{"formula": "PdAg2Sn4", "sg": "C2/m", "xc": "r2SCAN", "bulk modulus [GPa]": 73}
{"formula": "FeSi2Ti", "sg": "Fm-3m, cubic", "case": "fixed MnFeSi2 cell", "xc": "PBEsol", "bulk modulus [GPa]": 339}
{"formula": "Rh7In", "sg": "Fm-3m", "xc": "HSE06", "bulk modulus [GPa]": 256}
{"formula": "AlCo4Mn2Si", "sg": "R-3m, rhombohedral", "xc": "PET-OMat-S (machine-learned potential)", "bulk modulus [GPa]": 194}
{"formula": "C6H8Cl2N2Ni", "sg": "P2/c, monoclinic", "xc": "rVV10", "bulk modulus [GPa]": 18}
{"formula": "Pb5STe4", "sg": "R-3m, rhombohedral", "xc": "GFN1-xTB (tight binding)", "bulk modulus [GPa]": 100}
{"formula": "VPd3", "sg": "P63/mmc", "xc": "SevenNet-0 (machine-learned potential)", "bulk modulus [GPa]": 170, "measured": "VPd3 (I4/mmm): bulk modulus = 180.3 GPa (ultrasonic sound velocities at 10 MHz)"}
{"formula": "CaPt2AlSn", "sg": "P4/nmm", "xc": "PBEsol", "bulk modulus [GPa]": 105}